Computed values

Task: estimate the DFT (r2SCAN) result for MnMo7 (space group P4/mmm) (-0.8% biaxial strain in the (100) plane).
Answer: net spin moment 0.26 μB per atom

Measurements on unstrained UPSe (I4/mmm) find a saturation moment per atom of 0.3433 μB (5 K, spontaneous moment from easy-axis magnetisation).
Task: estimate the DFT-PBEsol result for UPSe (space group P4/nmm) (+2.4% uniaxial strain along [001]).
Answer: net spin moment 0.71 μB per atom

Q: What does DFT-PBEsol give for CuFe4Sc5 (space group P4/mmm)?
A: The net spin moment is 0.18 μB per atom.

Q: What does DFT (r2SCAN) give for CuNi2Zr (space group I4/mmm) (on the lattice of ZrPd2Cu)?
A: The net spin moment is 0.00 μB per atom.

Task: estimate the DFT (r2SCAN) result for cubic Laves phase Os2U.
Answer: net spin moment 0.67 μB per atom

Q: What does r2SCANh give for perovskite URbO3?
A: The net spin moment is 0.20 μB per atom.

Task: estimate the LDA+U result for TbYIn2Al4 (space group P4/mmm).
Answer: net spin moment 0.76 μB per atom

Q: What does LAK give for Ba2SrRhSe6 (space group Fm-3m)?
A: The net spin moment is 0.28 μB per atom.

Task: estimate the hybrid DFT (HSE06) result for Al2PdFe2B2 (space group Cmmm) (-2.4% biaxial strain in the (001) plane).
Answer: net spin moment 0.55 μB per atom

Task: estimate the LDA (VWN) result for TlMoOF2 (space group P4/mmm) (P4/mmm order).
Answer: net spin moment 0.00 μB per atom

Task: estimate the WC result for RuY2LiO6 (space group C2/m) (at 20 GPa).
Answer: net spin moment 0.30 μB per atom

Q: What does DFT-PBEsol give for Pd11Mn (space group Immm) (+1.6% biaxial strain in the (001) plane, other dimensions held) (remark: not the ground state)?
A: The net spin moment is 0.44 μB per atom.

Q: What does DFT-PBEsol give for Pt2Ni4Fe6Mn3 (space group P-1) (remark: doubtful)?
A: The net spin moment is 0.65 μB per atom.

Task: estimate the LDA+U result for CrK3O8 (space group I-42m).
Answer: net spin moment 0.08 μB per atom

Q: What does DFT (LDA) give for VTe2 (space group R3m) (at 1.5 GPa) (remark: doubtful: differences from other cells or methods may come from unequal k-meshes, smearings or other settings)?
A: The net spin moment is 0.17 μB per atom.

Task: estimate the DFT-PBEsol result for Pt5Fe (space group C2/m) (-1% biaxial strain in the (100) plane).
Answer: net spin moment 0.74 μB per atom

Task: estimate the DFT (r2SCAN) result for RhIrFe4Si2 (space group P-4m2).
Answer: net spin moment 1.28 μB per atom

Task: estimate the DFT (r2SCAN) result for Ni5Ir2Fe3 (space group P3m1).
Answer: net spin moment 1.27 μB per atom

Task: estimate the hybrid DFT (HSE06) result for CoCu3In2 (space group Cm).
Answer: net spin moment 0.28 μB per atom

Q: What does hybrid DFT (HSE06) give for MnNaKH6 (space group P42/mmc)?
A: The net spin moment is 0.33 μB per atom.

Q: What does hybrid DFT (HSE06) give for SbNiF6 (space group R-3) (at 6 GPa)?
A: The net spin moment is 0.13 μB per atom.

Q: What does BEEF-vdW give for Pt4Co2Ni2Fe (space group Cm)?
A: The net spin moment is 1.03 μB per atom.

Task: estimate the WC result for Ba2CoOsO6 (space group I4/mmm) (remark: not the ground state).
Answer: net spin moment 0.39 μB per atom

In the lab, Pt3V (Pm-3m) at ambient pressure shows a saturation moment per atom of 0.025 μB (4.2 K, high-field magnetization to 150 kOe).
Q: What does PBEsol+SOC give for L12 Pt3V (at 6 GPa)?
A: The net spin moment is 0.32 μB per atom.